formula, space group, case, theory, result, measured
Na2ZnBr4, Pnma, +0.8% biaxial strain in the (001) plane, PET-OMat-S (machine-learned potential), volume 31.7 Å³/atom, unstrained Na2ZnBr4 (Pnma): volume = 29.81 Å³/atom (diffraction)
Sn2Ni9Sb, "I4/mmm, tetragonal", -3% [100] uniaxial strain, SevenNet-l3i5 (machine-learned potential), strain energy 3.640 meV atom⁻¹; uniaxial stress (tension positive) -2.885 GPa, -
CuAg2Co, "P2/m, monoclinic", -, optB88-vdW, electronic DOS in a window of about ±0.2 eV centered on the Fermi energy 0.900 states/eV per atom; average vF 2.948 10⁵ m/s; spin polarization near the Fermi level -66.26 %; largest on-site spin moment 1.488 μB, -
In2O3, "Fdd2, orthorhombic", -, PET-OMat-S (machine-learned potential), volume 12.8 Å³/atom, In2O3 (R-3c): volume = 12.61 Å³/atom (diffraction)
GeTe, -, "two-dimensional (2D) nanosheet, strained +0.5% along both in-plane axes", GGA-PBEsol, ionisation energy 4.13 eV, -
PdK2Br3Cl, "Amm2, orthorhombic", -, GGA-PBEsol, ΔHf -1.32 eV atom⁻¹, -
Fe4CoNi3, I4/mmm, "+3% uniaxial strain along [001], other dimensions held", GGA-PBEsol, total magnetic moment per atom 1.68 Bohr magnetons per atom, -
gamma-AlH3, -, under biaxial strain of -1.5% in the (010) plane, GGA-PBEsol, calculated band gap 3.08 eV, "unstrained AlH3 (R-3c): optical gap = 3.72 eV (powder, UV-vis diffuse reflectance absorption edge)"